Computed values

Q: What does r2SCAN give for BaEuAg2Cu2Ge4 [C222] (-1% uniaxial strain along [001])?
A: The magnetic moment is 0.68 μB per atom.

Q: What does PBEsol give for orthorhombic CrPt2 [Immm] (at the lattice parameters of NbPt2)?
A: The magnetic moment is 0.65 μB per atom.

Task: estimate the LDA result for trigonal CoCu5In4 [P3m1].
Answer: magnetic moment 0.00 μB per atom

Q: What does WC give for hexagonal AlRhU [P-62m]?
A: The magnetic moment is 0.59 μB per atom.
As measured, it has a saturation moment per atom of 0.35 μB (single crystal, 2 K, SQUID magnetometry).

Q: What does PBE0 give for trigonal Br6CrNa3 [P-31c]?
A: The magnetic moment is 0.30 μB per atom.

Task: estimate the MS1 result for tetragonal Al2CoIr [P4/mmm].
Answer: magnetic moment 0.10 μB per atom

Q: What does HSE06 give for tetragonal AlCrF6 [P4/mmm] (ordering with P4/mmm symmetry, 33% of pairs unlike)?
A: The magnetic moment is 0.38 μB per atom.

Task: estimate the PBEsol+SOC result for trigonal Fe2Si [P-3m1].
Answer: magnetic moment 0.66 μB per atom

Task: estimate the MGGAC result for triclinic C4H24Cl2N8NiO8Se4 [P-1] (at the lattice parameters of C4H24Cl2N8NiO8S4).
Answer: magnetic moment 0.04 μB per atom

Task: estimate the PBEsol+SOC result for rhombohedral FeRh4Si2 [R-3m].
Answer: magnetic moment 0.58 μB per atom

Task: estimate the PBEsol result for trigonal Co5Ir2Ru3 [P3m1] (remark: doubtful).
Answer: magnetic moment 0.76 μB per atom

Task: estimate the vdW-DF-C09 result for orthorhombic Co3FeNi4 [Immm] (+1.6% isotropic strain within the (100) plane).
Answer: magnetic moment 1.26 μB per atom

Task: estimate the LDA result for tetragonal AuMn2RuSb2 [P-4m2] (ε_[110] = +2%, uniaxial).
Answer: magnetic moment 1.17 μB per atom

Task: estimate the SOGGA result for Ti3Cu4 [I4/mmm] (-0.75% uniaxial strain along [110]).
Answer: magnetic moment 0.05 μB per atom